Formula	Symmetry	Case	Method	Remark	Calculated widest gap near the Fermi level [eV]	Calculated gap between filled and empty levels [eV]	observed
Zn<sub>2</sub>SSe	P-4m2, No. 115	-	rev-vdW-DF2	-	1.377	1.377	-
SnSi<sub>5</sub>C<sub>6</sub>	Cm, No. 8	B on the Si site (BSi) (site 3 of 5), 1 of 10 replaced	PBE	-	1.785	0.000	-
indium gallium aluminum nitride (InGaAl6N8)	Pm	neutral V_N (site 4 of 8), periodic cell with 32 atoms	PBE	doubtful: the moment doesn't fit the electron count, so bands are partly filled on this k-mesh	2.187	0.000	-
ZrSSe	P3m1, No. 156	neutral S-on-Se antisite (SSe) (site 2 of 3), supercell of 36 atoms	HSE06	-	0.901	0.901	undoped ZrSSe (alloy, P-3m1): band gap = 1.32 eV (optical absorption)
Hg<sub>3</sub>SeTe<sub>2</sub>	I-4m2, No. 119	-	PBE0	-	0.985	0.985	-
Cd<sub>2</sub>HgZnS<sub>4</sub>	P3m1, No. 156	-	HSE06	-	1.734	1.734	-
Ba<sub>2</sub>SrHf<sub>3</sub>O<sub>9</sub>	Cmmm, No. 65	-	HSEsol	-	5.076	5.076	-
HfSnO4	P-3m1	-	r²SCAN+rVV10	-	2.689	2.689	-
SnSi5Ge6	Pm	Ga substituting for Si (site 4 of 5), 1 in 10	LDA	-	0.230	0.000	-
Al2SeS	-	sheet	HSE06@PBE	-	2.851	2.851	-
HfZrO<sub>4</sub>	P-4m2, No. 115	-	SCAN	-	4.771	4.771	-
ilmenite-type ZnGeO<sub>3</sub>	R-3, No. 148	-	HSE06@PBE	-	4.243	4.243	-